Simulation summary

## indium(I) iodide in Cmcm
HSEsol results
total (electronic + ionic) dielectric constant: 41.3
experiment: static permittivity 25.7

## wolframite-type magnesium molybdate in P2/c
PBE+D3 results
total (electronic + ionic) dielectric constant: 15.3
experiment: MgMoO4 (C2/m): static permittivity 7 (polycrystal, microwave measurement)

## sodium ditungstate in Cmce
revPBE+D3 results
remark: D3 may have made this false
total (electronic + ionic) dielectric constant: 9.2
experiment: static permittivity 8.1 (ceramic, microwave frequency)

## potassium trimolybdate in C2/c
r2SCAN+D4 results
total (electronic + ionic) dielectric constant: 8.3
experiment: static permittivity 5.6 (ceramic, microwave frequency, sintered at 520 °C)

## diamond (carbon)
PBE+D3 results
total (electronic + ionic) dielectric constant: 5.8
experiment: static permittivity 5.7 (cubic)

## Ruddlesden-Popper strontium orthotitanate
r2SCAN results
total (electronic + ionic) dielectric constant: 61.9
experiment: static permittivity 39.41 (tetragonal Ruddlesden-Popper n=1, ceramic, Hakki-Coleman dielectric resonator)

## griceite (lithium fluoride)
HSEsol results
total (electronic + ionic) dielectric constant: 8.9
experiment: static permittivity 8.9 (table mostly at 300 K)

## rock-salt strontium oxide in Fm3̄m
BLYP results
total (electronic + ionic) dielectric constant: 21.1
experiment: static permittivity 13

## rock-salt ytterbium monosulfide
HSEsol results
total (electronic + ionic) dielectric constant: 13.5
experiment: static permittivity 9.6 (77 K)

## Ba₂TbNbO₆ in I4/m
r2SCAN+D3 results
total (electronic + ionic) dielectric constant: 40.4
experiment: Ba(Tb0.5Nb0.5)O3 (alloy, complex perovskite): static permittivity 39 (at microwave frequency)

## columbite manganese niobate
r2SCAN, with HSE06's ε∞ results
total (electronic + ionic) dielectric constant: 23.4
experiment: static permittivity 20.9 (ceramic, at 6.8 GHz)

## stibnite antimony trisulfide in Pnma
revPBE+D3 results
total (electronic + ionic) dielectric constant: 79.2
experiment: static permittivity 15 (in the basal plane)

## MgAl2O4 spinel in Fd-3m
r2SCAN0 results
total (electronic + ionic) dielectric constant: 7.6
experiment: static permittivity 8.18 (spinel, single crystal, at 1 MHz, two-terminal with edge corrections)

## BaGa₂Ge₂O₈ in P2₁/c
B3LYP results
total (electronic + ionic) dielectric constant: 7.3
experiment: static permittivity 7 (P21/a, ceramic, at ~13 GHz, 98% dense)

## ferroelectric lithium niobate in R3c
r2SCAN+rVV10 results
total (electronic + ionic) dielectric constant: 34.0
experiment: static permittivity 28 (single crystal, along polar axis)

## rock-salt sodium bromide
r2SCAN0 results
total (electronic + ionic) dielectric constant: 6.0
experiment: static permittivity 6.28 (tabulated)

## Ba2ZnSi2O7 in C2/c
HSE06 results
total (electronic + ionic) dielectric constant: 9.5
experiment: static permittivity 7.5 (ceramic, microwave frequency)

## orthorhombic perovskite lanthanum gallate
r2SCAN results
total (electronic + ionic) dielectric constant: 27.1
experiment: static permittivity 25 (perovskite, 298 K)

## tetragonal spinel lithium zinc niobate
r2SCANh results
total (electronic + ionic) dielectric constant: 15.7
experiment: static permittivity 15.6 (powder, microwave dielectric measurement)

## double perovskite barium zinc tungstate
HSE06+D3 results
total (electronic + ionic) dielectric constant: 28.1
experiment: static permittivity 28.1 (ceramic, at 8 GHz, sintered at 1340 C)

## cubic BaZrO3 in Pm-3m
PBEsol results
total (electronic + ionic) dielectric constant: 75.0
experiment: static permittivity 43 (cubic perovskite)

## rock-salt MgS in Fm-3m
HSE06+D3 results
total (electronic + ionic) dielectric constant: 12.8
experiment: static permittivity 11 (rock salt)

## wulfenite (lead molybdate) in I4₁/a
BLYP results
total (electronic + ionic) dielectric constant: 51.0
experiment: static permittivity 40.6 (along c, 297.5 K, dielectric measurement at 1.59 kHz)

## rock-salt silver bromide in Fm3̄m
LDA results
total (electronic + ionic) dielectric constant: 13.0
experiment: static permittivity 13.1 (at 2 MHz)

## NiWO4 in P2/c
PBEsol+U results
remark: on the crystal relaxed again in that, with a U of 6.2 eV on Ni and 6.2 eV on W
total (electronic + ionic) dielectric constant: 15.3
experiment: static permittivity 13.6 (298 K, eps22, at 5-500 kHz)

## KTP-type potassium titanyl arsenate
PBE results
total (electronic + ionic) dielectric constant: 19.2
experiment: static permittivity 18

## thenardite (Na2SO4) in Fddd
HSE06+D3 results
total (electronic + ionic) dielectric constant: 5.1
experiment: static permittivity 7.9 (298 K)

## eulytine-type bismuth germanate
PBE results
total (electronic + ionic) dielectric constant: 16.5
experiment: static permittivity 16.3

## fluorite cadmium fluoride
r2SCANh results
total (electronic + ionic) dielectric constant: 7.8
experiment: static permittivity 8.33 (fluorite, 298 K)

## Be₂(BO₃)(OH) in Pbca
RPBE results
total (electronic + ionic) dielectric constant: 4.8

## wolframite-type manganese molybdate
PBE results
total (electronic + ionic) dielectric constant: 26.6
experiment: MnMoO4 (C2/m): static permittivity 8.5 (ceramic, microwave frequency)

## strontium pyroniobate in Cmc2₁
LDA results
total (electronic + ionic) dielectric constant: 47.0
experiment: static permittivity 48 (at 10 kHz)